{"compound": "RbTlMg2F6", "space_group": "P4/mmm", "method": "DFT-LDA", "remark": "doubtful: it includes the strain energy of another functional's geometry", "formation energy [eV/atom]": -3.2}
{"compound": "ordered Si0.75Sn0.25", "space_group": "P-4m2", "method": "GFN1-xTB (tight binding)", "average volume per atom [Å3/atom]": 24}
{"compound": "C15 NaPt2", "space_group": "Fd-3m", "method": "PET-OMAD-S (machine-learned potential)", "remark": "without LO-TO splitting", "maximum zone-center phonon frequency (no LO-TO splitting) [1/cm]": 251}
{"compound": "NiAs-type CuSn", "method": "DFT (PBEsol)", "formation energy [eV/atom]": -0.1}
{"compound": "MgO (magnesium oxide)", "space_group": "P4/mmm", "experiment": "MgO (Fm-3m): volume = 9.33 Å³/atom (diffraction)", "method": "rVV10", "average volume per atom [Å3/atom]": 16}
{"compound": "Sn2BiTaO6", "space_group": "Pmm2", "method": "SevenNet-0 (machine-learned potential)", "formation energy [eV/atom]": -1.7}
{"compound": "Lu2CoZn4Pb4", "space_group": "Pmm2", "method": "SevenNet-l3i5 (machine-learned potential)", "formation energy [eV/atom]": -0.1}
{"compound": "rutile tellurium dioxide", "experiment": "TeO2 (amorphous): Poisson's ratio = 0.233 (298 K, ultrasonic)", "method": "PBEsol+D3(BJ)", "C44 [GPa]": 45.78, "Poisson's ratio (Voigt–Reuss–Hill average)": 0.367}